## (2×1)-O/Mo(110) with 1/2 ML of O at 3-fold sites, reaction Mo(CO)6 → Mo(CO)5* + CO*, supercell area of 1.12 nm²
rev-vdW-DF2//r2SCAN+rVV10 results
remark: not checked against measurements
reaction energy with the products still adsorbed, referenced to the separated reactants: -0.83 eV

## the gas-phase dissociative electron attachment e⁻ + VCl3(SH) → VCl2(SH) + Cl⁻
PBE0-D3(BJ)//ωB97X-D3(BJ) results
remark: not checked against measurements
0 K thermochemical limit for the reaction: -0.36 eV

## magnesium monoxide, P replacing O (P_O), charge +2, spin 1/2, about C2 symmetry, nucleus: O with 6 Mg at 1.94 to 2.14 Å, 3.15 Å from the atom with the most spin, mean of 2 alike
PBEsol on HSE06 geometries results
remark: this charge is never the stable one
a_iso(¹⁷O): 1.30 MHz
uniaxial hyperfine constant b of the oxygen-17 nucleus (A∥ = a + 2b): 0.03 MHz
¹⁷O quadrupole coupling constant: 1.14 MHz
site spin magnetisation (Voronoi-cell integration): -0.002 electrons

## zinc-blende Si0.5Ge0.5, complex formed by Sn replacing Ge and the H interstitial (Sn_Ge–H_i), an ordered alloy, charge -1, atom: Si with 1 H at 1.60 Å, 3 Ge at 2.38 Å and 1 Sn at 2.72 Å, 1.6 Å from the defect
PBEsol ΔSCF on r2SCAN geometries results
remark: such values missed their lab check; one k-point can split like atoms by about 0.3 eV; the frozen core may make Si's shifts 10 to 20% too large; it gave Si-H's shift the wrong sign
Si 2p core-level shift relative to the perfect crystal: -0.50 eV

## elementary step CHNH2* + * → CNH2* + H* on Rh(111)
r2SCAN+rVV10//rev-vdW-DF2 results
remark: the same calculation in rev-vdW-DF2 missed its lab check; the slab's lower magnetic state isn't used
activation energy from the adsorbed reactant: 0.45 eV

## C2H4 adsorbed on Si(111), with one H on each top Si atom, coverage 0.87 per nm², intact
RPBE-D3//r2SCAN+rVV10 results
remark: not checked against measurements; at best metastable, as a reacted form is lower in r2SCAN+rVV10
E_slab+ads − E_slab − E_ads,free: -0.15 eV

## elementary step SiFI3* + * → SiFI2* + I* on C54-TiSi2(111) with Si termination
harmonic transition-state theory on r2SCAN+rVV10//rev-vdW-DF2 results
remark: the same calculation in rev-vdW-DF2 missed its lab check on barriers
log10 k_fwd (s⁻¹) at 200 °C: 10.4
log10 k_fwd (s⁻¹) at 300 °C: 10.8
log10 k_fwd (s⁻¹) at 400 °C: 11.1
log10 of the site-normalized backward rate constant in s⁻¹ at unit coverages, 300 °C: 0.6
log10 of the reactive sticking probability at 300 °C: -1.4

## amorphous ternary oxide containing indium and gallium in a mole ratio of 1 to 1, In atom (bonded to 5 O; 3.34 Å from the defect) at interstitial H (charge -1; as a hydroxyl; nearest metals In at 2.7 Å, In at 2.7 Å, Ga at 2.9 Å, In at 3.0 Å and In at 3.0 Å)
r²SCAN results
remark: such values missed their lab check, which had only other elements; a learned potential made the glass; metals trap two of the electrons, and in HSE06 such forms are almost never as stable as charge +1
¹¹⁵In nuclear quadrupole coupling constant (C_Q): 137 MHz
ηQ: 0.56

## regular network O atom close to the interface of amorphous HfO2 on amorphous In2O3, 1.7 Å into the amorphous HfO2 from interface 2, total charge +1, reaction: O-H → H on another O, sought towards the channel's middle
r²SCAN results
remark: one path at one site in one model; the products have a lower arrangement; only H's modes are counted; not checked against measurements
ZPE(TS) − ZPE(initial state), H isotope: -0.136 eV
ΔZPE of the forward barrier for D: -0.097 eV
zero-point shift of the backward barrier, protium: -0.123 eV
ZPE correction to the reverse activation energy (D): -0.087 eV
ZPE(final state) − ZPE(initial state), H isotope: -0.014 eV
ZPE correction to the reaction energy (D): -0.010 eV

## amorphous ternary oxide containing indium and gallium in a mole ratio of 3 to 1, In atom (bonded to 6 O at 2.14 to 2.25 Å), pristine structure from quench run 1
r²SCAN results
remark: such values missed their lab check, which had only other elements; a learned potential made the glass
¹¹⁵In nuclear quadrupole coupling constant (C_Q): 166 MHz
ηQ: 0.48

## acetone adsorbed on α-cristobalite SiO2(101) with 4.9 single silanols per nm², coverage 0.61 per nm², intact
HSE06-D3//r2SCAN+rVV10 results
remark: the same calculation in r2SCAN+rVV10 missed its lab check
E_slab+ads − E_slab − E_ads,free: -0.86 eV

## L12 In3Y
GGA-PBEsol results
a: 4.565 angstrom
measured: a = 4.593 Å

## gaseous TeOF4, name: tetrafluorooxotellurium
binary-encounter-Bethe (BEB) theory on Hartree-Fock orbitals with an ωB97M-V threshold results
remark: not checked against measurements
total ionisation cross section σ_ion for 200 eV electrons: 7.38 Å²
total ionisation cross section σ_ion for 500 eV electrons: 4.90 Å²
total ionisation cross section σ_ion for 1000 eV electrons: 3.12 Å²

## carborundum in P63mc, Pb_Si at the (4,4) quadruple Shockley stacking fault (4SSF) on (0001), 4H polytype, Zhdanov notation read towards the Si face, charge state 0
r2SCAN (VASP) results
remark: not checked against measurements
ΔE_seg = E(site nearest fault plane) − E(bulk hexagonal site): -0.006 eV

## clean (110) surface of tungsten, reaction HfCl4 → HfCl3* + Cl* at a full inhibitor layer of hexanethiol (bound by HexSH → C6H13S* + ½ H2; 6.1 per nm²), less one molecule per cell,, cell footprint 1.48 nm², gas pressure set to 10 Pa
transition-state theory on optB88-vdW//r2SCAN+rVV10 results
remark: not checked against measurements; from a constrained structure, not a true saddle; the inhibitors move aside, over an unknown barrier; the reference layer relaxed to a lower form; the top may be a constrained point on the way into the layer; with estimated vibrations
log10(net TOF / s⁻¹) at 150 °C, without competing reactions: -14.3
log10(net TOF / s⁻¹) at 250 °C, without competing reactions: -11.6
log10(net TOF / s⁻¹) at 350 °C, without competing reactions: -10.3

## low-density amorphous InGaZnO4 (5.24 g/cm³), O atom (bonded to 1 In and 2 Ga at 1.87 to 2.20 Å), pristine structure from quench run 8
r²SCAN results
remark: such values missed their lab check; a learned potential made the glass
C_Q (e²qQ/h) of ¹⁷O: 6.37 MHz
ηQ: 0.33

## the gas-phase ion-pair formation e⁻ + AsH2(OEt) → AsH(OEt)⁺ + H⁻ + e⁻
B2GP-PLYP-D3(BJ)//ωB97X-D3(BJ) results
remark: not checked against measurements
0 K thermochemical limit for the reaction: 10.11 eV

## dissociative electron attachment to gas-phase MoOCl4 yielding O⁻ and MoCl4
B2GP-PLYP-D3(BJ)//ωB97X-D3(BJ) results
remark: not checked against measurements
0 K thermochemical limit for the reaction: 3.69 eV

## aqueous equilibrium [Mg(H2O)6]²⁺ + C2H4O7P2⁴⁻ ⇌ [Mg(C2H4O7P2)(H2O)4]²⁻ + 2 H2O, ligand, in any protonation state: 1-hydroxyethane-1,1-diphosphonate
LC-ωPBE-D3(BJ)/SMD//B3LYP-D4 with no outer waters results
remark: the same calculation in ωB97M-V/SMD missed its lab check; the method's mean absolute error on like measurements is 8.8 log units
log10 of the association constant at 25 °C: 26.7

## baddeleyite (zirconium(IV) oxide), Mn replacing Zr (Mn_Zr)
DD-RSH-CAM results
remark: less sure for a partly filled d or f shell; the carriers may be the host's own; a charge may not be stable; this method missed its lab check
(3+/+) level relative to the valence band maximum: 1.36 eV
(3+/+) level's depth below the conduction band minimum: 4.93 eV

## anatase polymorph of TiO2 doped substitutionally with 1 Ba (for Ti) and interstitially with 2 H per 8 formula units, lowest-energy configuration found, relaxed to zero stress, space group P1, parent anatase axes with a ≤ b, single domain at 0 K and constant strain
LDA results
remark: the same calculation in r2SCAN+rVV10 missed its lab check
mean static dielectric constant ε0: 33.0
static k-value in the a direction: 38.3
b-axis static dielectric constant: 35.8
static dielectric constant along c: 24.9

## amorphous In-Ga-Zn oxide (In:Ga:Zn = 2:3:1), O atom (bonded to 1 In, 1 Ga and 1 Zn; 2.60 Å from the defect) at interstitial H (charge +1; as a hydroxyl; nearest metals Ga at 2.4 Å, Ga at 2.5 Å, Ga at 2.8 Å, Ga at 2.8 Å and In at 3.2 Å)
r²SCAN results
remark: such values missed their lab check; a learned potential made the glass
C_Q (e²qQ/h) of ¹⁷O: 4.30 MHz
ηQ: 0.41

## gas-phase dissociative ionization e⁻ + Si(NMe2)2(OH) → Si(NMe2)2⁺ + OH + 2 e⁻
ωB97M-V//ωB97X-D3(BJ) results
remark: not checked against measurements
0 K thermochemical limit for the reaction: 10.88 eV

## clean Ge(001)-2×1 with +1.5% in-plane biaxial strain, reaction SiH2Cl2(g) → SiH2Cl* + Cl* (dissociative adsorption; the two halves go to facing atoms of two dimer rows) at whichever two nearby dimer atoms give the lowest path (bare Ge and bare Ge), surface supercell of 2.64 nm²
r2SCAN+rVV10 results
ΔZPE‡ (transition state minus adsorbed state): -0.01 eV
ΔE_ZPE of the TS with respect to the separated reactants: 0.01 eV
change in zero-point energy on adsorption, before reaction: 0.02 eV
ZPE correction to the reaction energy, separated reactants → product: 0.01 eV